Computed values

Q: What does PBE give for In4Ga2Sb3As3 (P-4m2) (+3% uniaxial strain along [110])?
A: The strain energy Es is 3.566 meV/atom and the σ_uniaxial (tensile > 0) is 1.350 GPa.

Q: What does PBEsol give for tetragonal Ag2NiSn (P4/nmm, #129) ((110) in-plane biaxial strain of +2%)?
A: The lattice strain Δd/d0 of the (110) planes is -2.275 %.

Task: estimate the PBE result for orthorhombic Sn3SSe2 (Immm, #71) (remark: without LO-TO splitting).
Answer: highest-frequency Γ mode without LO–TO splitting 163 cm-1

Task: estimate the GFN1-xTB (tight binding) result for alpha-Si3N4 ((0001) in-plane biaxial strain of -1.2%).
Answer: theoretical Eg 5.0 eV
When unstrained Si3N4 (P31c) is measured, the optical gap is 5.6 eV (powder, diffuse reflectance edge).

Task: estimate the LDA result for trigonal CdHgTe2 (P3m1, #156) (-3% axial strain in the [11-20] direction).
Answer: lowest ω_opt(Γ) (< 0 if imaginary) 23.11 cm-1

Task: estimate the PBEsol result for Cu2Sb-type MnAlGe (P4/nmm) (-1% uniaxial strain along [001]).
Answer: length of lattice vector a 3.858 Å, c lattice constant 5.770 Å, ρ_calc 5.976 g/cm^3, average nearest-neighbor distance 2.496 Å, shortest Al–neighbor distance in the first coordination shell 2.503 Å and longest Al bond length in the first coordination shell 2.730 Å
In experiments on unstrained MnAlGe (P4/nmm), a = 3.914 Å. In experiments on unstrained MnAlGe (tetragonal, P4/nmm), the density is 5.65 g/cm³.

Q: What does LDA give for ZnCTe2 (R3m)?
A: The theoretical Eg is 0.0 eV.

Q: What does WC give for trigonal WMo2CrN4 (P-3m1, #164)?
A: The average DOS within approximately ±0.2 eV of the Fermi level is 0.463 states/eV per atom.

Task: estimate the SevenNet-l3i5 (machine-learned potential) result for orthorhombic HfZrN (Cmmm, #65) ((100) in-plane biaxial strain of -1.2%).
Answer: strain energy Es 4.493 meV/atom and ⟨σ∥⟩ (tension positive) -3.799 GPa

Q: What does PBEsol give for cubic Ca3In (Fm-3m, #225) ((111) in-plane biaxial strain of +1.5%)?
A: The length of lattice vector a is 7.998 Å, the ρ_calc is 3.053 g/cm^3, the average nearest-neighbor distance is 3.410 Å, the shortest In–neighbor distance in the first coordination shell is 3.401 Å, the longest In bond length in the first coordination shell is 3.484 Å and the lattice strain Δd/d0 of the (111) planes is -0.416 %.
In experiments on unstrained Ca3In (Fe3Al type (D0_3), Fm-3m), a = 7.86 Å.

Task: estimate the PET-OMat-S (machine-learned potential) result for cubic LuLaFe4 (F-43m, #216).
Answer: isotropic shear modulus μ (Hill approximation) 34.49 GPa, E_VRH 89.82 GPa, stiffness matrix element C11 114.7 GPa, stiffness matrix element C12 56.14 GPa, stiffness matrix element C44 38.49 GPa and Poisson's ratio (Voigt–Reuss–Hill average) 0.302

Q: What does LDA give for monoclinic LaY3O6 (Cm, #8) (-0.8% axial strain in the [001] direction)?
A: The theoretical Eg is 4.0 eV.

Q: What does TPSS give for orthorhombic ZrCoH2 (Cmmm, #65) (remark: doubtful: it includes the strain energy of another functional's geometry)?
A: The enthalpy of formation is -0.3 eV/atom.

Q: What does PBEsol give for wurtzite CdO (P63mc) (+1% biaxial strain in the (11-20) plane)?
A: The mean atomic volume is 16 Å³ per atom.
Experiment gives unstrained CdO (Fm-3m) a volume of 12.94 Å³/atom (diffraction).

Task: estimate the PBE+U result for Mn7HgO12 (R-3).
Answer: highest spin magnetic moment among all atomic sites 3.980 Bohr magnetons

Q: What does MACE-MPA-0+D3(BJ) (machine-learned potential) give for monoclinic W4S5Te3 (Cm, #8) ((100) in-plane biaxial strain of -1.2%)?
A: The strain energy Es is 3.849 meV/atom and the ⟨σ∥⟩ (tension positive) is -2.565 GPa.

Task: estimate the PET-MAD-S 1.6 (machine-learned potential) result for orthorhombic CaCu3Zn2 (Cmmm, #65).
Answer: compression modulus 83 GPa

Q: What does LDA give for cubic PtNiSi (F-43m, #216) (pressure: 2.5 GPa) (remark: without LO-TO splitting)?
A: The highest-frequency Γ mode without LO–TO splitting is 296 cm-1.

Task: estimate the PBE result for orthorhombic La3Rh6Co2B6 (Fmmm, #69).
Answer: length of lattice vector a 5.490 Å, length of lattice vector b 9.863 Å and c lattice constant 17.01 Å

Task: estimate the PBEsol result for alpha-LiBi (+2.4% axial strain in the [100] direction) (remark: doubtful: the k-mesh, or the interpolation on it, may be too coarse).
Answer: mean atomic volume 23 Å³ per atom

Q: What does PBEsol give for Mg2CdZnO4 (P4mm)?
A: The enthalpy of formation is -1.9 eV/atom.

Q: What does PBEsol give for HfZr3O8 (Amm2) (+3.6% shear strain between [001] and [010])?
A: The average nearest-neighbor distance is 2.068 Å, the shortest O–neighbor distance in the first coordination shell is 2.056 Å and the longest O bond length in the first coordination shell is 2.601 Å.

Q: What does PBEsol give for orthorhombic VTaO4 (Pnc2, #30)?
A: The ρ_calc is 7.632 g/cm^3, the average nearest-neighbor distance is 1.951 Å, the length of lattice vector a is 5.007 Å, the length of lattice vector b is 4.608 Å, the c lattice constant is 5.580 Å and the avg. NN distance at the V site (6 neighbors) is 1.998 Å.

Q: What does PBEsol give for cubic LuVO3 (Pm-3m, #221) (remark: doubtful)?
A: The highest spin magnetic moment among all atomic sites is 0.435 Bohr magnetons.
In experiments on LuVO3 (Pnma), the ordered moment is 1.2 μB (single crystal, for V, single-crystal neutron diffraction and spherical neutron polarimetry).

Q: What does PBEsol give for hexagonal MgZn (P63/mmc, #194)?
A: The mean atomic volume is 17 Å³ per atom.

Task: estimate the PBE+D3(BJ) result for Zr2WMoS8 (P3m1) (+0.75% uniaxial strain along [1-100]).
Answer: length of lattice vector a 3.351 Å, c lattice constant 24.11 Å, ρ_calc 5.120 g/cm^3, average nearest-neighbor distance 2.484 Å, shortest S–neighbor distance in the first coordination shell 2.442 Å and longest S bond length in the first coordination shell 2.530 Å

Task: estimate the PBE result for cubic fluorite SnO2.
Answer: lowest ω_opt(Γ) (< 0 if imaginary) 292.5 cm-1

Q: What does GFN1-xTB (tight binding) give for CuPt-ordered GaAlAs2 (R3m, #160) (-1.5% axial strain in the [0001] direction) (remark: without LO-TO splitting)?
A: The highest-frequency Γ mode without LO–TO splitting is 331 cm-1.

Q: What does GLLB-SC give for monoclinic Pb6SeTe5 (P2/m, #10) (applied [100]–[001] shear of +4.5%)?
A: The effective mass of electrons is 0.15 mₑ.

Q: What does r2SCAN give for monoclinic Sc5Al2N7 (C2/m, #12) (remark: doubtful)?
A: The effective mass of electrons is 0.33 mₑ.

Q: What does rVV10 give for cubic KIn2Ga (F-43m, #216)?
A: The mean atomic volume is 28 Å³ per atom.

Q: What does PBEsol+D3(BJ) give for trigonal CdZnAsI (P3m1, #156) (remark: without LO-TO splitting)?
A: The highest-frequency Γ mode without LO–TO splitting is 263 cm-1.